## Cs₂SiN₂ (C2/m)
r2SCAN+rVV10 results
bulk modulus B: 28 GPa

## NaMnTiTe₄ (Pm)
r²SCAN results
heat of formation: -0.75 eV/atom

## PrPt₂B₂C (I4/mmm)
r2SCAN+rVV10 results
density: 11.78 g cm⁻³
decomposition energy (negative if stable): 5 meV atom⁻¹
DOS at the Fermi level: 0.35 per eV per atom

## La₂CrReN₆ (Fm3̄m)
GGA-PBEsol results
density: 8.68 g cm⁻³
DOS at the Fermi level: 0.45 per eV per atom

## RbP₃O₈ (P1)
r²SCAN results
ε∞ (r2SCAN): 1.99

## Zr₄Os₃Cl₂ (P4̄m2)
GGA-PBE results
density: 8.81 g cm⁻³
atomization energy per atom: 6.74 eV/atom
DOS at the Fermi level: 0.29 per eV per atom

## MnCrO₄ (P2₁/c)
r²SCAN results
remark: the magnetic order is undecided
maximum magnetic moment on an individual atom: 2.43 Bohr magnetons
net magnetization: 0.00 T
magnetic energy difference ΔE = E_other − EFM (lowest-energy other order): -1 meV per magnetic atom
experiment: Mn0.5Cr0.5O2 (alloy, orthorhombically distorted rutile, CaCl2 type, Pnnm): saturation moment per atom = 0.107 μB

## Na₂CO₂(C₂O₄) (P1̄)
PBE0 results
heat of formation: -1.48 eV/atom

## Li2Pt(OH)6 (P-31m)
a learned potential, harmonic, on a structure that the potential relaxed and DFT didn't results
MLIP-predicted lowest ω_opt(Γ) (< 0 if imaginary): -370 1/cm
MLIP highest zone-center phonon frequency without the non-analytical correction: 3783 1/cm
lowest phonon frequency at cell-doubling wavevectors from a machine-learning potential (negative if imaginary): -410 1/cm
imaginary soft-mode frequency from an ML potential (most negative value, 0 if none): -423 1/cm
phonon ω_max (MLIP): 3809 1/cm

## NaLaTi₂O₆ (R32)
DD-r2SCANH with spin-orbit coupling results
lowest direct band-to-band transition energy minus band gap in DD-r2SCANH: 0.07 eV

## Eu₂HfO₄ (P2₁/c)
the learned potential PET-OMATPES, at its own relaxed structure and not DFT's results
relaxed volume (MLIP only): 14.86 Å³/atom
formation energy E_f from a purely MLIP-based relaxation: -3.466 eV/atom
MLIP hull distance at the MLIP-optimized geometry: 38 meV atom⁻¹

## NaCrSe₂ (Fd3̄m)
r²SCAN results
maximum magnetic moment on an individual atom: 3.02 Bohr magnetons
net magnetization: 0.43 T
magnetic energy difference ΔE = E_other − EFM (lowest-energy other order): 26 meV per magnetic atom
experiment: NaCrSe2 (R-3m): ordered moment = 2.36 μB (for Cr, powder neutron diffraction), saturation moment per atom = 0.75 μB (single crystal, in a saturating field, 2 K, SQUID magnetometry)

## Rh2PS3 (P21)
GGA-PBE results
heat of formation: -0.56 eV/atom

## CsRhF4 (I4/mcm)
r²SCAN results
heat of formation: -2.27 eV/atom

## CuVS₃ (Pnma)
HSE results
theoretical band-gap energy: 0.75 eV

## PdPS (C2/c)
r²SCAN results
heat of formation: -0.51 eV/atom